Within r2SCAN+U, La2CoIrO6 (space group P21/c) is found to have a formation energy from the elements of -2.50 eV per atom. Within r²SCAN, Mo5Mn6Si8 (space group Pnma) is found to have a calculated electronic band gap of 0.00 eV. Ag₃Sb (silver antimonide) (space group Pmmn) (non-spin-polarized) was studied in r2SCAN+rVV10, where its formation energy from the elements equals 0.04 eV per atom. As measured, Ag3Sb (Pmmn) has a formation enthalpy of -0.5199 kJ/mol, or -0.001347 eV/atom (powder). Within r2SCAN+U, Na₂Fe₂Al₂Mo₃O₁₆ (space group R3m) is found to have a formation energy from the elements of -2.15 eV per atom. Within r²SCAN, Ti₄FeCoRh₄Sn₄ (space group P4̄2m) is found to have a volume of 16.8 A^3/atom. CrVO4 (space group P41) was studied in r2SCAN+U, where its incompressibility equals 142 GPa. Experimentally, CrVO4 (orthorhombic CrVO4-type (phase III), Cmcm) has a bulk modulus of 63 GPa (300 K, high-pressure powder XRD). Within r2SCAN+rVV10, Bi₂MnHfS₆ (bismuth manganese hafnium sulfide) (space group Pmn2₁) is found to have a total magnetic moment per atom of 0.00 Bohr magnetons per atom. Within r²SCAN, Ag₃Sn₆As (silver tin arsenide) (space group Pmc2₁) is found to have a density of 7.67 g/cm³, an E_hull (compound itself excluded from the hull) of 93 meV per atom, an E_coh per atom of 3.03 eV per atom and a density of states at the Fermi level of 0.37 per eV per atom. Within r²SCAN, ZnPd₂SiO₅ (space group P2/c) is found to have a total magnetic moment per atom of 0.00 Bohr magnetons per atom. Y4Co18NiOs (space group Imm2) was studied in r²SCAN, where its anisotropy field μ0H_A (self-consistent r2SCAN) equals 4.3 T, its magnetic hardness parameter κ (self-consistent r2SCAN) equals 1.42, its (BH)max upper limit (r2SCAN, self-consistent) equals 224 kJ/m³ and its μ_0M (r2SCAN) equals 1.06 T. Bi₂Mg₁₀Te₇ (bismuth magnesium telluride) (space group Imm2) was studied in HSE, where its calculated electronic band gap equals 2.11 eV. Cu4SiO6 (space group C222) was studied in r2SCAN+U, where its formation energy from the elements equals -1.38 eV per atom.